- Ca₂PN₃ (space group Cmc2₁): DFT (r2SCAN) energy of formation -1.23 eV/atom
- ZrAs (space group P63/mmc): DFT (r2SCAN) energy of formation -1.27 eV/atom
- MnCaLi₃N₃ (space group R3̄): DFT-PBE density 3.00 g/cm³, energy above competing phases -33 meV/atom, cohesive energy 3.99 eV/atom
- USbP (space group P4/nmm): r2SCAN+rVV10 largest atomic moment 1.97 μB, magnetisation 0.00 T, size of the spin polarisation at Fermi level 0.0 %, lead of parallel spins over the best other order -9 meV per magnetic atom
- AlMoB MAB phase: DFT-PBE volume 11.7 Å³/atom; vs observed: volume = 11.61 Å³/atom (diffraction)
- CdCuCsS₂ (space group I4̄m2): DFT (r2SCAN) net moment 0.00 μB/atom
- ordered PbZr₀.₅Ti₀.₅O₃ (space group P4mm): hybrid DFT (HSE06) calculated band gap 3.46 eV
- MnCuLiSe₂ (space group P3m1): DFT (r2SCAN) volume 19.0 Å³/atom
- Mn2O3 (space group C2/c): r2SCAN+U spin polarisation of a current along its best direction 0.0 %, largest altermagnetic splitting 0.00 eV, mean altermagnetic splitting 0.000 eV, lead of the best altermagnetic order over the best other -302.7 meV per magnetic atom
- PdRb₂Br₅ (space group P4/mmm): r2SCAN+rVV10 volume 34.0 Å³/atom
- SnPt₂Sb (space group P6̄m2): DFT (r2SCAN) volume 20.5 Å³/atom
- Fe₂Sr₈Sb₂O₇ (space group R3̄m): DFT (r2SCAN) (remark: the magnetic order is undecided) largest atomic moment 2.68 μB, magnetisation 0.17 T, size of the spin polarisation at Fermi level 15 %, lead of parallel spins over the best other order 0.0 meV per magnetic atom
- Tc₃O₈Cl₂ (space group C2/m): r2SCAN+rVV10 calculated least direct gap 1.05 eV
- Ni₂VHf₃Si₄ (space group Cm): DFT (r2SCAN) largest atomic moment 1.28 μB, magnetisation 0.00 T, size of the spin polarisation at Fermi level 0.0 %, lead of parallel spins over the best other order -24.6 meV per magnetic atom
- IrSc₂O₆ (space group P312): DFT (r2SCAN) energy of formation -2.39 eV/atom
- Co2Be3 (space group P-3m1), no spin: DFT (r2SCAN) bulk modulus 143 GPa